{"compound": "LiAgClBr", "space_group": "P4/mmm", "system": "+2.4% biaxial strain in the (100) plane", "method": "MACE-MPA-0 (machine-learned potential)", "remark": "without LO-TO splitting", "highest-frequency Γ mode without LO–TO splitting [cm^-1]": 130}
{"compound": "tetragonal thorium diantimonide (ThSb2)", "space_group": "P4/nmm", "system": "biaxial ε_∥ = +0.75%, (110) plane", "method": "DFT-PBEsol", "remark": "without LO-TO splitting", "highest-frequency Γ mode without LO–TO splitting [cm^-1]": 146}
{"compound": "trigonal ZrTa", "space_group": "P-3m1", "method": "DFT-PBE", "remark": "without LO-TO splitting", "highest-frequency Γ mode without LO–TO splitting [cm^-1]": 180}
{"compound": "rhombohedral ordered In0.5Ga0.5S", "space_group": "R3m", "method": "PBE+D3(BJ)", "remark": "without LO-TO splitting", "highest-frequency Γ mode without LO–TO splitting [cm^-1]": 328}
{"compound": "Ge3Si", "space_group": "R3m", "system": "+3.6% shear strain between [0001] and [11-20]", "method": "GFN1-xTB (tight binding)", "remark": "without LO-TO splitting", "highest-frequency Γ mode without LO–TO splitting [cm^-1]": 327}
{"compound": "ZrO2", "space_group": "P42/nmc", "system": "at 2 GPa", "method": "rigid-ion Morse (force field)", "remark": "doubtful: this method may have relaxed the cell to another structure than the given one; without LO-TO splitting", "highest-frequency Γ mode without LO–TO splitting [cm^-1]": 721, "experimental value": "ZrO2 (tetragonal, P42/nmc) at ambient pressure: highest zone-centre phonon = 648 cm⁻¹ (powder, Raman spectroscopy)"}
{"compound": "orthorhombic CsB3C5", "space_group": "Amm2", "method": "SevenNet-l3i5 (machine-learned potential)", "remark": "without LO-TO splitting", "highest-frequency Γ mode without LO–TO splitting [cm^-1]": 1349}
{"compound": "rhombohedral TiAl3O6", "space_group": "R3", "method": "SevenNet-l3i5 (machine-learned potential)", "remark": "without LO-TO splitting", "highest-frequency Γ mode without LO–TO splitting [cm^-1]": 671}
{"compound": "monoclinic Al5N2P2As", "space_group": "Cm", "method": "MACE-MPA-0 (machine-learned potential)", "remark": "without LO-TO splitting", "highest-frequency Γ mode without LO–TO splitting [cm^-1]": 609}
{"compound": "BC8 elemental silicon", "system": "biaxial ε_∥ = -1.5%, (001) plane", "method": "PET-MAD-S 1.6 (machine-learned potential)", "remark": "without LO-TO splitting", "highest-frequency Γ mode without LO–TO splitting [cm^-1]": 474, "experimental value": "unstrained Si (diamond cubic, Fd-3m): highest zone-centre phonon = 520 cm⁻¹ (single crystal, micro-Raman)"}
{"compound": "Co3SeSn2S", "space_group": "R3m", "method": "SevenNet-l3i5 (machine-learned potential)", "remark": "without LO-TO splitting", "highest-frequency Γ mode without LO–TO splitting [cm^-1]": 405}
{"compound": "tetragonal ordered AlP0.8As0.2", "space_group": "I-4", "system": "biaxial ε_∥ = -2%, (001) plane", "method": "DFT-PBEsol", "remark": "without LO-TO splitting", "highest-frequency Γ mode without LO–TO splitting [cm^-1]": 445}